DFT results

At the PET-OMat-S (machine-learned potential) level, Ta5W3 [Im-3m] shows a formation energy per atom of -0.06 eV atom⁻¹.
According to r²SCAN, monoclinic SnPtTe₄ [P2/m, no. 10] has an average DOS within approximately ±0.2 eV of the Fermi level of 0.330 states/eV per atom.
At the SevenNet-l3i5 (machine-learned potential) level, tetragonal NbRuCo₃Cu₃ [P4̄m2, no. 115] shows a mean atomic volume of 12.3 Å3/atom.
According to PBE, LuBiAl2O6 [P4/mmm] has a unit-cell parameter a of 5.289 Å, a lattice constant c of 3.728 Å, a mass per unit volume of 8.502 g/cm^3, an average nearest-neighbor distance of 2.019 Å, a minimum first-shell distance around O of 1.864 Å and a longest O–X distance (X = first-shell neighbor) of 1.871 Å.
At the PBE level, La3Si2 [P4/mbm] (remark: doubtful: it includes the strain energy of another functional's geometry) shows a formation energy per atom of -0.63 eV atom⁻¹.
According to PBEsol, monoclinic Mg₃Cd₅O₈ [Pm, no. 6] has a mean bond length between the Cd site and its 4 nearest neighbours of 2.191 Å.
At the PBE level, orthorhombic Nb₃V₃SnGe [Pmm2, no. 25] (ε_[010] = -1.6%, uniaxial) shows a longest Sn–X distance (X = first-shell neighbor) of 2.888 Å and an average transverse strain of 0.489 %.
At the PBEsol level, trigonal Hf₃W₃Si₂C₄ [P3m1, no. 156] (in the Hf₃W₃Al₂C₄ lattice) shows an average nearest-neighbor distance of 2.295 Å and a mean bond length between the Si site and its 12 nearest neighbours of 2.984 Å.
According to HSE06@PBE, a sheet of GaS (-0.8% uniaxial strain along a shortest lattice vector) has an electron affinity of 3.28 eV.
According to PBEsol, tetragonal Li₄Cu₂GeSb [P4̄m2, no. 115] has an average DOS within approximately ±0.2 eV of the Fermi level of 0.212 states/eV per atom.
At the PBE level, rock-salt ScAs [Fm-3m] shows a formation energy per atom of -1.37 eV atom⁻¹. Experiment gives it a formation enthalpy of -65.2 kcal/mol (NaCl structure).
According to MACE-MPA-0 (machine-learned potential), rhombohedral InGaNAs [R3m, no. 160] (-3% biaxial strain in (0001), no Poisson relaxation) has a total energy per atom referenced to zero strain of 21.29 meV/atom and an average in-plane stress (tensile positive) of -6.123 GPa.
At the PBEsol level, rhombohedral AlGaZnO₄ [R3m, no. 160] shows a mean atomic volume of 10.3 Å3/atom.
At the PBE level, orthorhombic LiAuS [Fddd, no. 70] (biaxially strained by +2% in the (100) plane) shows a longest Au–X distance (X = first-shell neighbor) of 2.336 Å and a perpendicular strain ε⊥ along the (100) normal of -2.050 %.
At the MEAM (force field) level, body-centered cubic Ni (at 10 GPa) shows a mean atomic volume of 10.4 Å3/atom. As measured, Ni (Fm-3m) at ambient pressure has a volume of 10.94 Å³/atom (diffraction).
At the B3LYP level, Cs2AuInBr6 [Fm-3m] (at 2 GPa) (remark: doubtful: the k-mesh, or the interpolation on it, may be too coarse) shows a calculated band-gap energy of 0.59 eV.
At the PET-OMAD-S+D3(BJ) (machine-learned potential) level, corundum-type In₂O₃ [R3̄c, no. 167] (biaxially strained by +1.2% in the (0001) plane) shows a mean atomic volume of 12.7 Å3/atom. Measurements on unstrained In2O3 (R-3c) find a volume of 12.61 Å³/atom (diffraction).
At the PW91 level, monoclinic Ni₂Cu₅ [C2/m, no. 12] (biaxially strained by -1% in the (001) plane) shows a mean atomic volume of 11.4 Å3/atom.
At the SevenNet-0 (machine-learned potential) level, a two-dimensional crystal of TaSTe (isotropic in-plane strain of +4%) (remark: without LO-TO splitting) shows a highest-frequency Γ mode without LO–TO splitting of 238 cm⁻¹.
According to r²SCAN, cubic Cs₂SiF₆ [Fm3̄m, no. 225] has a conduction-band effective mass of 0.52 m0.
According to PBE0, CuAu-type InGaP₂ has a calculated minimum direct band gap of 2.416 eV. As measured, Ga0.5In0.5P (alloy, F-43m) has a band gap of 1.9 eV (298 K, direct, random alloy (disordered Ga/In)).
At the MACE-MPA-0 (machine-learned potential) level, orthorhombic La₃Sn₂N₃O₄ [Immm, no. 71] shows a mean atomic volume of 14.8 Å3/atom.
According to PET-MAD-S 1.6 (machine-learned potential), monoclinic V₂Ta₃C₅ [C2/m, no. 12] has a formation energy per atom of -0.67 eV atom⁻¹.
According to r²SCAN, orthorhombic WTaSi₄ [Pmma, no. 51] has an average DOS within approximately ±0.4 eV of the Fermi level of 0.470 states/eV per atom.
At the LDA level, rocksalt CsF shows a mean atomic volume of 24.7 Å3/atom. Experimentally, CsF (Fm-3m) has a volume of 27.11 Å³/atom (diffraction).
At the LDA level, tetragonal Zr₃HfO₈ [P4/mmm, no. 123] (at 6 GPa) shows a conduction-band effective mass of 0.75 m0.
At the PBE0 level, Al2O3 [R-3] shows a calculated band-gap energy of 8.50 eV. In experiments on Al2O3 (α, R-3c), the band gap is 8.8 eV (300 K).
According to MEAM (force field), Fe7Co [Im-3m] (-1% uniaxial strain along [110]) has a total energy per atom referenced to zero strain of 0.806 meV/atom and an applied uniaxial stress (σ > 0 for tension) of -2.193 GPa.
According to SevenNet-0 (machine-learned potential), orthorhombic MnPtCuNi₅ [Pmmm, no. 47] (remark: without LO-TO splitting) has a highest-frequency Γ mode without LO–TO splitting of 251 cm⁻¹.
At the PBEsol level, orthorhombic PbSnOBr₂ [Immm, no. 71] shows a mass per unit volume of 6.623 g/cm^3, an average nearest-neighbor distance of 2.569 Å, a unit-cell parameter a of 5.690 Å, a unit-cell parameter b of 9.404 Å, a lattice constant c of 9.405 Å and a mean bond length between the Br site and its 4 nearest neighbours of 3.185 Å.
At the SevenNet-0+D3(BJ) (machine-learned potential) level, orthorhombic Nb₂O₅ [Pmmn, no. 59] (biaxially strained by +2.25% in the (010) plane) shows a total energy per atom referenced to zero strain of 8.296 meV/atom and an average in-plane stress (tensile positive) of 3.845 GPa.
At the PBEsol level, KBiZr2O6 [Amm2] shows a conduction-band effective mass of 1.00 m0.